Simulation summary

Q: What does DFT-r2SCAN give for β-CdO$_{3}$Te?
A: The volume is 15.1 Å³ per atom.
Measurements on it find a volume of 14.95 Å³/atom (293 K, diffraction).

Q: What does PBE0 give for orthorhombic C$_{3}$Cr$_{7}$?
A: The volume is 10.9 Å³ per atom.
In the lab, C3Cr7 (Pnma) shows a volume of 9.63 Å³/atom (diffraction).

Task: estimate the HSE06+D3 result for FeNaO$_{2}$ (space group Pna2$_{1}$).
Answer: μ$_{spin}$(Fe) 3.72 Bohr magnetons
Experiment gives FeNaO2 (Pna21) an ordered moment of 4.2 μB (β, for Fe, 290 K).

Task: estimate the optB88-vdW result for AgBiBr$_{6}$Cs$_{2}$ (space group Fm-3m).
Answer: c$_{33}$ 44.8 GPa, c$_{44}$ 7.5 GPa and c$_{66}$ 7.5 GPa
As measured, it has a C44 of 8.56 GPa (single crystal, inelastic X-ray scattering).

Q: What does PBE0 give for MgCr2O4 (space group Cmcm)?
A: The μ$_{spin}$(Cr) is 2.40 Bohr magnetons.
In experiments on MgCr2O4 (phase not stated), the ordered moment is 2.63 μB (for Cr, 4.2 K).

Q: What does BEEF-vdW, with its ensemble's spread give for Hf$_{5}$Sn$_{3}$ (space group P6$_{3}$/mcm)?
A: The E$_{form}$ is -0.32 eV/atom.

Task: estimate the DFT-PBE result for antifluorite Mg$_{2}$Pb.
Answer: shear modulus of a randomly oriented polycrystal 22.5 GPa, polycrystalline Young's modulus E 55.7 GPa, ν (polycrystalline) 0.235, c$_{11}$ 59.6 GPa, c$_{12}$ 22.7 GPa and c$_{13}$ 22.7 GPa
Experimentally, it has a shear modulus of 28.4 GPa (Voigt average from measured stiffnesses), a Young's modulus of 68.2 GPa, a Poisson's ratio of 0.21, a C11 of 71.7 GPa and a C12 of 22.1 GPa.

Q: What does DFT-PBE give for GdRu2 (space group P63/mmc)?
A: The E$_{form}$ is -0.25 eV/atom.
As measured, it has a formation enthalpy of -65.1 kJ/mol (powder, direct synthesis calorimetry).

Task: estimate the HSE06+D3 result for CdP$_{4}$ (space group P2$_{1}$/c).
Answer: calculated minimum vertical gap between the valence and conduction bands 1.00 eV
Experiment gives it a band gap of 1.0 eV (monoclinic).

Q: What does DFT-HSE06 give for Heusler GaHfPd$_{2}$?
A: The a is 6.387 Å.

Task: estimate the DD-r²SCANH with spin-orbit coupling result for CdIn2S4 (space group Fd-3m) (on the r2SCAN structure).
Answer: calculated minimum vertical gap between the valence and conduction bands 2.79 eV
Measurements on CdIn2S4 (Fd-3m) find a smallest direct gap of 2.47 eV (300 K, photovoltaic effect).

Task: estimate the QSGW with the vertex result for monoclinic Bi$_{2}$O$_{3}$ (single point on the r2SCAN geometry).
Answer: calculated E$_{gap}$ 4.09 eV
Measurements on it find a band gap of 2.9 eV.